compound  space group  case  theory  result  experiment
monoclinic V2CdO6  No. 12  -  r²SCAN  volume 13.6 Å³/atom  volume 12.01 Å³/atom (diffraction)
cubic Ni8FeHo6CaSb8  No. 216  -  r²SCAN  shear modulus 55 GPa; Young's modulus 139 GPa  -
tetragonal Sc4ZnGe3O4 (001) surface  No. 115  -  PBEsol  surface energy 1.16 J/m2  -
Ti2AlC  R-3m  -  r²SCAN  volume 13.8 Å³/atom  -
monoclinic Nb4MgLi2O8 (001) surface  No. 10  -  r²SCAN  surface energy 1.12 J/m2  -
orthorhombic Al3Te5  No. 58  -  Meep, on r2SCAN with the gap of HSE06  wire-grid extinction ratio at 248 nm 42.3 dB; wire-grid transmittance at 248 nm 39 %  -
rhombohedral AlBeAsTe  No. 160  -  r²SCAN  calculated least direct gap 2.32 eV  -
SrCu2Al  P63/mmc  (11-24) surface  PBEsol  work function 3.38 eV  -
orthorhombic CoCaO3  No. 62  -  r²SCAN  density 4.88 g/cm³; energy above competing phases 75 meV/atom  -
InGaAl2N4  P-4m2  -  r²SCAN  density 5.18 g/cm³; energy above competing phases 59 meV/atom; cohesive energy 4.89 eV/atom  -
hexagonal Co3Mn3Ge2P  No. 189  -  r²SCAN  volume 12.3 Å³/atom  -
cubic ordered Mg0.75Hg0.25Po  No. 215  temperature: 300  Boltzmann equation in r2SCAN+rVV10  mean lattice thermal conductivity at 300 K by the Boltzmann equation in r2SCAN 0.80 W/(m K); lattice thermal conductivity in its worst direction at 300 K by the Boltzmann equation in r2SCAN 0.80 W/(m K); ratio of the best direction's lattice thermal conductivity to the worst's at 300 K by the Boltzmann equation in r2SCAN 1.00; mean width of the phonons, as a share of their frequency, in r2SCAN with dispersion forces at 300 K 4.6 %; share of the lattice thermal conductivity that is tunnelling between modes at 300 K by the Boltzmann equation in r2SCAN 10.41 %  -
orthorhombic GaZnAuLi3As3 (310) surface  No. 20  differently terminated  r²SCAN  surface energy 0.50 J/m2  -
orthorhombic Rh2Mg2B  No. 71  -  r²SCAN  energy above competing phases -39 meV/atom  -
Sn5TeS4  Cmc21  temperature: 600, bands: hse06, carriers: holes, doping: 19  strained cells' stresses (r2SCAN+rVV10)  longitudinal modulus, as AMSET was given it 52 GPa  -
monoclinic SnZnCs2Te4  No. 9  -  r2SCAN+rVV10  shear modulus 7 GPa; Young's modulus 18 GPa  -
monoclinic IrBa3O6  No. 12  -  HSE06  calculated least direct gap 2.05 eV  -
monoclinic TcZr8 (20-1) surface  No. 12  -  r²SCAN  work function 3.83 eV  -
VCrAl2  Fm-3m  -  r²SCAN  volume 14.6 Å³/atom  -
cubic Cu2S  No. 224  -  HSE06  calculated least direct gap 2.80 eV; density 4.30 g/cm³; energy above competing phases 23 meV/atom  Cu2S (chalcocite, P21/c): density 5.6 g/cm³ (293 K); Cu2S (γ): smallest direct gap 1.7 eV (film, 300 K, transmission and reflection)
CdGa18P18S  R3  -  r2SCANh  calculated band gap 2.36 eV  -
orthorhombic RhBiSe  No. 61  temperature: 300  r2SCAN+rVV10  lattice thermal conductivity along c at 300 K by the Boltzmann equation in r2SCAN 9.18 W/(m K)  -
monoclinic TiPd2O6  No. 12  temperature: 300  r²SCAN  lattice thermal conductivity in its best direction at 300 K by the Boltzmann equation in r2SCAN 40.65 W/(m K); mean lattice thermal conductivity with one isotope of each element at 300 K by the Boltzmann equation in r2SCAN 22.33 W/(m K); share of the heat-carrying phonons' scattering that is by four-phonon collisions at 300 K by the Boltzmann equation in r2SCAN 9.6 %; free path beyond which half of the heat is carried at 300 K by the Boltzmann equation in r2SCAN 69.0 nm; lattice thermal conductivity along a at 300 K by the Boltzmann equation in r2SCAN 14.83 W/(m K); lattice thermal conductivity along b at 300 K by the Boltzmann equation in r2SCAN 40.65 W/(m K)  -
Nb2V2C3  C2/m  (201) surface  r²SCAN  work function 3.71 eV  -